Computed values

tetragonal BaRu2As2 (I4/mmm) (external pressure of 20 GPa) was studied in DFT-PBEsol, where its atomic volume equals 17.3 Å³ per atom.
Within SevenNet-0 (machine-learned potential), quartz (silicon(IV) oxide) (P3121) is found to have an atomic volume of 13.4 Å³ per atom. In experiments on SiO2 (P3121), the volume is 12.58 Å³/atom (diffraction).
Within r2SCAN+rVV10, CuAu-ordered AISe is found to have an atomic volume of 27.6 Å³ per atom. Experiment gives AgInSe2 (I-42d) a volume of 27.27 Å³/atom (diffraction).
Within DFT-PBEsol, HfWO5 (Pmm2) (+1% biaxial strain in the (001) plane) is found to have an atomic volume of 14.3 Å³ per atom.
rhombohedral ScGaO3 (R32) (external pressure of 8 GPa) was studied in DFT-PBE, where its atomic volume equals 10.6 Å³ per atom.
Within DFT-PBE, hexagonal dinickel germanide (P63/mmc) (external pressure of 6 GPa) is found to have an atomic volume of 11.6 Å³ per atom.
Within SevenNet-0 (machine-learned potential), TiTaNbC3 (P3m1) is found to have an atomic volume of 11.0 Å³ per atom.
orthorhombic HfZr2Ni3Al3 (Amm2) was studied in DFT-PBE, where its atomic volume equals 16.0 Å³ per atom.
Within DFT-PBE, orthorhombic YFe6Ga2Ge4 (Cmcm) is found to have an atomic volume of 14.0 Å³ per atom.
Within DFT-PBEsol, GaAlN2 (Cm) is found to have an atomic volume of 10.9 Å³ per atom.
rhombohedral In3GaAs2Sb2 (R3m) was studied in vdW-DF-cx, where its atomic volume equals 30.8 Å³ per atom.
Within SevenNet-l3i5 (machine-learned potential), rhombohedral Al2AsSb (R3m) is found to have an atomic volume of 26.9 Å³ per atom.
Within PET-OMAD-S (machine-learned potential), monoclinic GeSi5N8 (Pm) (+1.5% axial strain in the [010] direction) is found to have an atomic volume of 10.9 Å³ per atom.
tetragonal FeNiB2 (I41md) was studied in DFT-PBEsol, where its atomic volume equals 7.8 Å³ per atom.
Within PET-OMAD-S+D3(BJ) (machine-learned potential), trigonal Ga4SeS3 (P3m1) is found to have an atomic volume of 20.9 Å³ per atom.
Within SevenNet-0 (machine-learned potential), tetragonal strontium aluminum tantalate (P4/mmm) is found to have an atomic volume of 12.4 Å³ per atom.